First-principles data

O6Pb2TiV (P4mm) by r2SCAN+U -> elastic shear modulus 46 GPa, E 113 GPa
nickel dioxide (NiO2) (Pnnm) by DFT (r2SCAN) -> elastic shear modulus 133 GPa, E 337 GPa
Ni2Te (P63/mmc) by DFT (r2SCAN) -> elastic shear modulus 28 GPa, E 79 GPa
Cu2La2O5 (C2/c) by r2SCAN+U -> elastic shear modulus 64 GPa
B12Na2Si3 (P42/mmc) by r2SCAN+rVV10 -> elastic shear modulus 139 GPa, E 320 GPa
Be3MgSe4 (P-43m) by r2SCAN+rVV10 -> elastic shear modulus 37 GPa, E 96 GPa
As2Ba2Sb2Si (Fdd2) by DFT (r2SCAN) -> elastic shear modulus 19 GPa, E 49 GPa
Lu2Si2O7 (P41212) by DFT (r2SCAN) -> elastic shear modulus 82 GPa, E 212 GPa; vs experimental value: Lu2Si2O7 (beta (type C), C2/m): Young's modulus = 198 GPa (ceramic, 300 K, nanoindentation)
Ir2O6Sc (P-31m) by DFT (r2SCAN) -> elastic shear modulus 51 GPa, E 141 GPa
CdInTe2 (R-3m) by DFT (r2SCAN) -> elastic shear modulus 25 GPa, E 65 GPa
NaCd12In (Fm-3c) by DFT (PBEsol) -> elastic shear modulus 13 GPa, E 35 GPa
NiScZr (Fmmm) by DFT (r2SCAN) -> elastic shear modulus 21 GPa, E 58 GPa
F6Nb3O6Si (Im-3m) by DFT (r2SCAN) -> elastic shear modulus 79 GPa, E 206 GPa
Zr2C (P42/mnm) by DFT (r2SCAN) -> elastic shear modulus 89 GPa, E 226 GPa
MgReC2 (P63/mmc) by DFT (r2SCAN) -> elastic shear modulus 85 GPa, E 227 GPa
O4VW (C2/m) by DFT (r2SCAN) -> elastic shear modulus 118 GPa, E 306 GPa
rhombohedral K2O3Sn2 (R-3m) by r2SCAN+rVV10 -> elastic shear modulus 26 GPa, E 63 GPa
Tl2Zn3S4 (Ibam) by r2SCAN+rVV10 -> elastic shear modulus 16 GPa, E 43 GPa
HfPt4TiZr2 (Pm) by DFT (r2SCAN) -> elastic shear modulus 59 GPa, E 160 GPa
La2OSi (P4/nmm) by DFT (r2SCAN) -> elastic shear modulus 21 GPa, E 56 GPa
CaMg5Pd (Cmcm) by DFT (r2SCAN) -> elastic shear modulus 23 GPa, E 58 GPa
Tl2InGaTe4 (P4/nbm) by r2SCAN+rVV10 -> elastic shear modulus 16 GPa, E 40 GPa
Cr2SiO5 (P-1) by DFT (r2SCAN) -> elastic shear modulus 107 GPa, E 267 GPa
potassium orthovanadate (K3VO4) (Pnma) by r2SCAN+U -> elastic shear modulus 16 GPa, E 43 GPa
CaGeO6Se (P-6c2) by DFT (r2SCAN) -> elastic shear modulus 61 GPa, E 158 GPa
B12Sc8Zn3 (Imm2) by DFT (r2SCAN) -> elastic shear modulus 120 GPa, E 281 GPa
Cs3In5Pt3 (P-6m2) by DFT (r2SCAN) -> elastic shear modulus 8 GPa, E 19 GPa
IrNbNi (Pnma) by DFT (r2SCAN) -> elastic shear modulus 91 GPa, E 243 GPa
AgPSe (Cmc21) by DFT (r2SCAN) -> elastic shear modulus 17 GPa, E 47 GPa
SiB2S3 (Im-3) by DFT (r2SCAN) -> elastic shear modulus 11 GPa, E 29 GPa
HgO6PbTi2 (P42/nmc) by r2SCAN+rVV10 -> elastic shear modulus 93 GPa, E 243 GPa
Mg4O5V (I4/mmm) by r2SCAN+U -> elastic shear modulus 129 GPa, E 310 GPa